Computed values

1. L12 TiCo3, +1.2% (110) biaxial strain: DFT (PBEsol) density of states within about 0.2 eV of the Fermi level 1.245 states/eV per atom, mean Fermi velocity 2.321 10⁵ m/s, spin polarisation near the Fermi level -56.06 %, largest spin moment on one atom 1.045 μB, energy relative to the unstrained cell 3.399 meV/atom, mean in-plane stress, positive in tension 4.390 GPa
2. CaC4Se4 (I41/amd): r²SCAN+D3(BJ) (remark: doubtful) hole mass (harmonic mean over directions) 1.215 m_e
3. AgIn2PSe2 (I-4m2), +0.5% biaxial strain in the (001) plane: HSE06 hybrid DFT (remark: without LO-TO splitting) highest zone-center phonon frequency 316 cm⁻¹
4. In2Al2NP3 (No. 25): HSE06 hybrid DFT lowest optical phonon at the zone centre (negative if imaginary) 71.17 cm⁻¹
5. Au2MnZrSe4 (No. 42): DFT (PBEsol) computed band gap 0.5 eV
6. MoRh (P4/mmm): HSE06 hybrid DFT density of states within about 0.2 eV of the Fermi level 0.395 states/eV per atom, mean Fermi velocity 9.134 10⁵ m/s
7. Cs2MoBr5 (No. 123): PBEsol+SOC (remark: not the ground state) net magnetic moment 0.4 μB per atom
8. Mg2CdZnO4 (No. 166), +2% [0001] uniaxial strain: MACE-MPA-0 (machine-learned potential) volume 11 Å³ per atom
9. chalcopyrite ZnSiP2 (I-42d): PBEsol on HSE06 bands + spin-orbit coupling (remark: doubtful) hole mobility at 300 K (mean over directions) 366.5 cm²/(V s), hole mobility at 300 K (in the basal plane) 338.0 cm²/(V s), hole mobility at 300 K (along c) 423.4 cm²/(V s) [lab value: hole mobility 25 cm²/(V s) (295 K)]
10. β-Ag2CdI4 (No. 121), +2.4% (100) biaxial strain: PET-OMat-S (machine-learned potential) (remark: without LO-TO splitting) highest zone-center phonon frequency 130 cm⁻¹
11. Ni3In (Pm-3m): HSE06 hybrid DFT (remark: without LO-TO splitting) highest zone-center phonon frequency 251 cm⁻¹
12. CaRh2GeP (No. 107): BEEF-vdW volume 17 Å³ per atom
13. SnPbC3Si3 (No. 6): r2SCAN meta-GGA formation energy 0.6 eV per atom
14. KMnS2 (No. 119): r2SCAN meta-GGA (remark: not the ground state; without LO-TO splitting) highest zone-center phonon frequency 325 cm⁻¹
15. Ga3AlPAs3 (Pmm2), +1.5% biaxial strain in the (001) plane, other dimensions held: DFT (PBEsol) (remark: doubtful) mean electronic relative permittivity 12.34, long-wavelength refractive index (mean over directions) 3.513
16. Ta2GeC (No. 194): r2SCAN meta-GGA computed band gap 0.0 eV
17. CoNi4Al5 (No. 123): rSCAN volume 12 Å³ per atom
18. TiTaInC (P-6m2), on the lattice of TiVInC: r2SCAN meta-GGA resistivity at 300 K 23 μΩ cm
19. Cd4Zn3S5Te2 (No. 160), +0.5% (0001) biaxial strain: r2SCAN meta-GGA volume 25 Å³ per atom
20. KZnP (No. 194), using the RbZnP cell parameters: DFT (PBEsol) (remark: without LO-TO splitting) highest zone-center phonon frequency 316 cm⁻¹
21. GaN, shear strain of +4.5% between the [1-100] and [11-20] directions: PBEsol+D4 (remark: without LO-TO splitting) highest zone-center phonon frequency 693 cm⁻¹ [lab value: unstrained GaN (P63mc): highest zone-centre phonon 692 cm⁻¹ (300 K, inelastic x-ray scattering)]
22. NbTi3Si4 (No. 25): PET-OMat-S (machine-learned potential) bulk modulus 141 GPa
23. In6AsP2Sb3 (No. 12): PET-OMAD-S (machine-learned potential) lowest optical phonon at the zone centre (negative if imaginary) 38.95 cm⁻¹
24. Ta2AlCo5 (No. 21): DFT (PBEsol) energy of mixing from TaAl3 and TaCo3 in the I4/mmm structure -46.69 meV/atom, Poisson's ratio (Hill average) 0.370, longitudinal speed of sound in a polycrystal 5.215 km/s, transverse speed of sound in a polycrystal 2.366 km/s, elastic Debye temperature 344.8 K
25. TiZrB2 (No. 38), using the TiTaB2 cell parameters: r2SCAN meta-GGA density of states within about 0.2 eV of the Fermi level 0.614 states/eV per atom, mean Fermi velocity 3.533 10⁵ m/s, Drude plasma energy (mean over directions) 4.951 eV, resistivity times mean free path, ρλ (mean over directions) 9.054 10⁻¹⁶ Ω m²
26. W3Ir (No. 223): HSE06 hybrid DFT density of states within about 0.2 eV of the Fermi level 0.726 states/eV per atom, shear modulus (Hill average) 158.9 GPa, Young's modulus (Hill average) 413.4 GPa, elastic constant C11 683.8 GPa, elastic constant C12 177.3 GPa, elastic constant C44 115.2 GPa
27. SnSi3 (No. 44), +1.6% [001] uniaxial strain: HSE06 hybrid DFT computed smallest direct gap 0.659 eV, energy relative to the unstrained cell 2.570 meV/atom, uniaxial stress, positive in tension 2.212 GPa
28. BaSr3Ag4P2As2 (No. 8): PET-OMat-S (machine-learned potential) transverse speed of sound in a polycrystal 2.317 km/s, elastic Debye temperature 260.5 K
29. GaAlS3 (No. 161): DFT (PBEsol) static dielectric constant 20
30. ZnPb2Se3 (No. 164): vdW-DF-C09 formation energy -0.5 eV per atom
31. WRu3Cu2 (No. 123): DFT (PBEsol) lowest optical phonon at the zone centre (negative if imaginary) 93.30 cm⁻¹
32. Ag2SiS3 (No. 36): DFT (PBEsol) mean electron effective mass 0.20 electron masses